| Crystal | Space group | System | Theory | Remark | Result | experiment |
|---|---|---|---|---|---|---|
| K2ScRuO6 | Fm-3m, No. 225 | - | r2SCAN | - | formation energy -1.97 eV per atom | - |
| CuHg2AlTe4 | Cm, No. 8 | - | MACE-MPA-0 (machine-learned potential) | - | bulk modulus 38 GPa | - |
| Ta2NbNi | P4/mmm, No. 123 | - | HSE06 | - | calculated band gap 0.00 eV | - |
| YHfIrZn | F-43m, No. 216 | - | LDA | - | density of states within about 0.2 eV of the Fermi level 0.625 states/eV per atom; mean Fermi velocity 3.447 10⁵ m/s | - |
| molybdenum mononitride (MoN) | P63/mmc, No. 194 | -1.2% biaxial strain in the (10-10) plane | PET-OMAD-S (machine-learned potential) | - | lowest optical phonon at the zone centre (negative if imaginary) 120.1 cm⁻¹ | - |
| CaIn2P2 | R-3m, No. 166 | on the lattice of SrIn2P2 | r2SCAN | - | mean distance to the nearest neighbour 2.735 Å; mean distance from the Ca site to its 6 nearest neighbours 3.022 Å | - |
| SrLaRh2N2 | P-4m2, No. 115 | - | r2SCAN | without LO-TO splitting | highest zone-center phonon 780 cm⁻¹ | - |
| AuSH | P-1, No. 2 | - | r²SCAN+D3(BJ) | - | formation energy -0.07 eV per atom | - |
| InAl4P4Sb | R3m | - | LDA | - | volume 22.5 Å³ per atom | - |
| RbScO2 | P63/mmc, No. 194 | -2% uniaxial strain along [1-100] | PET-OMAD-S (machine-learned potential) | - | lowest optical phonon at the zone centre (negative if imaginary) 68.44 cm⁻¹ | - |
| K2MgSiS4 | I-42m, No. 121 | - | MACE-MPA-0 (machine-learned potential) | - | volume 24.2 Å³ per atom | - |
| Ba3InO | Pm-3m, No. 221 | - | revTPSS | doubtful: it includes the strain energy of another functional's geometry | formation energy -1.26 eV per atom | - |
| TeSe2 | C2, No. 5 | - | HLE17 | - | calculated band gap 0.87 eV | - |
| Ga4B2As3Sb3 | P3m1, No. 156 | +0.5% biaxial strain in the (0001) plane | r2SCAN | - | energy relative to the unstrained cell 0.482 meV/atom; mean in-plane stress, positive in tension 0.688 GPa | - |
| zirconium monoboride (ZrB) | Cmcm, No. 63 | - | r2SCAN | - | transverse speed of sound in a polycrystal 4.578 km/s; elastic Debye temperature 630.9 K | - |
| Pb2TeBr2 | R-3m, No. 166 | - | SCAN+rVV10 | - | electron effective mass 0.23 electron masses | - |
| ordered NaLiCdSe1.5S0.5 | C2, No. 5 | - | HSE06 | - | calculated smallest direct gap 1.956 eV | - |
| NbO-type tungsten mononitride | - | - | mBEEF | - | volume 11.3 Å³ per atom | WN (P-6m2): volume 10.23 Å³/atom (diffraction) |
| ordered InAs0.5P0.5 | P4/mmm, No. 123 | - | HSE06 | - | calculated band gap 0.00 eV | - |
| ZnAgSb | P4/nmm | - | HSE06 | - | bulk modulus 65 GPa | - |
| Ni3SnN | Pm-3m, No. 221 | +3% biaxial strain in the (111) plane | BLYP | - | density of states within about 0.2 eV of the Fermi level 0.894 states/eV per atom; energy relative to the unstrained cell 7.953 meV/atom; mean in-plane stress, positive in tension 3.511 GPa | - |
| ordered AgGaTe0.5S1.5 | C2, No. 5 | - | HSE12s | - | calculated band gap 2.04 eV | - |
| Ca2MgNi2 | Immm, No. 71 | - | BEEF-vdW | - | formation energy -0.19 eV per atom | - |
| Sc2GeSb2Te7 | P-3m1, No. 164 | +1% biaxial strain in the (0001) plane | r²SCAN+rVV10 | - | volume 31.2 Å³ per atom | - |
| YZr2Ni2 | I4/mmm | on the lattice of YTa2Ni2 | N12 | - | calculated band gap 0.00 eV | - |
| LiZrBi | P4/nmm, No. 129 | - | HSE06 | - | lowest optical phonon at the zone centre (negative if imaginary) 53.91 cm⁻¹ | - |
| B2 nickel monoaluminide | - | -1% uniaxial strain along [110] | HSE06 | - | volume 11.7 Å³ per atom | unstrained NiAl (Pm-3m): volume 11.96 Å³/atom (diffraction) |
| ordered CuIn0.5Ga0.5Te2 | I-42m, No. 121 | +1.5% biaxial strain in the (001) plane | LDA | - | energy relative to the unstrained cell 2.379 meV/atom; mean in-plane stress, positive in tension 0.893 GPa | - |
| NbSi4C5 | I-4m2, No. 119 | - | LDA | - | density of states within about 0.2 eV of the Fermi level 0.302 states/eV per atom | - |
| ordered Sc0.625Ga0.375N | Pmmm, No. 47 | - | PET-OMAD-S (machine-learned potential) | - | lowest optical phonon at the zone centre (negative if imaginary) 88.50 cm⁻¹ | - |
| Sr2Ag | I4/mmm, No. 139 | - | BLYP | - | calculated band gap 0.00 eV | - |
| tantalum digermanide (TaGe2) | I4/mmm, No. 139 | - | HSE06 | - | volume 16.0 Å³ per atom | TaGe2 (P6222): volume 15.79 Å³/atom (diffraction) |